compound & symmetry & case & theory & remark & mean atomic volume [Å³/atom] & expt. \\
\hline
RbPS2 & Cc & - & DFT (r2SCAN) & - & 30.8 & - \\
Ta$_{3}$W$_{5}$ & #119 & - & DFT (r2SCAN) & - & 16.5 & - \\
NbMoCN & #160 & - & DFT (LDA) & - & 10.4 & - \\
barium cuprate & #63 & - & r2SCAN+rVV10 & - & 16.2 & - \\
InGa$_{6}$P$_{7}$ & #160 & at 2 GPa & PET-OMAD-S (machine-learned potential) & - & 20.3 & - \\
K$_{2}$RbBiF$_{6}$ & #146 & +3% biaxial strain in the (11-20) plane & DFT (LDA) & - & 19.8 & - \\
Ta$_{5}$Pd$_{2}$ & #139 & +1.6% biaxial strain in the (001) plane & EAM (force field) & - & 17.7 & - \\
GeSi5N8 & F-43m & at 6 GPa & PET-OMAD-S (machine-learned potential) & - & 8.4 & - \\
MgZn$_{2}$S$_{2}$Te & #156 & - & PET-MAD-S 1.6+D3(BJ) (machine-learned potential) & - & 23.1 & - \\
Ti$_{4}$IrPd & #123 & - & DFT-PBEsol & - & 15.2 & - \\
AgRhS$_{2}$ & #156 & - & DFT-PBEsol & - & 17.5 & - \\
beta-gallia & - & - & PET-MAD-S 1.6 (machine-learned potential) & - & 10.5 & volume 10.44 Å³/atom (273 K, diffraction) \\
KNa$_{2}$BiBr$_{6}$ & #146 & -0.8% biaxial strain in the (0001) plane & DFT (LDA) & - & 30.7 & - \\
tungstic oxide & #113 & -1.5% biaxial strain in the (100) plane & PET-OMat-S (machine-learned potential) & doubtful & 13.9 & unstrained WO3 (P21/c): volume 13.22 Å³/atom (diffraction) \\
Zr$_{4}$Ta$_{4}$AgAu$_{3}$ & #107 & - & hybrid DFT (HSE06) & - & 19.2 & - \\
ScTaO4 & C2/c & - & PET-OMat-S+D3(BJ) (machine-learned potential) & - & 11.1 & - \\
thallous iodide & #225 & - & SOGGA & - & 40.1 & TlI (Pm-3m): volume 36.99 Å³/atom (diffraction) \\
PbCaF$_{4}$ & #123 & - & PET-MAD-S 1.6+D3(BJ) (machine-learned potential) & - & 15.3 & - \\
Ti$_{2}$Mo$_{2}$Pt & #139 & - & PET-OMat-S (machine-learned potential) & - & 15.8 & - \\
LaNi2Ga & P63/mmc & - & DFT-PBEsol & - & 17.7 & - \\
Cd$_{5}$ZnSe$_{6}$ & #156 & - & BEEF-vdW & - & 29.5 & - \\
Cs$_{2}$LiIrCl$_{6}$ & #225 & - & hybrid DFT (HSE06) & - & 26.4 & - \\
RuCuTi2 & Fm-3m & - & PET-OMAD-S (machine-learned potential) & - & 14.1 & - \\
D03 Cu$_{3}$Al & - & - & DFT (r2SCAN) & - & 12.1 & - \\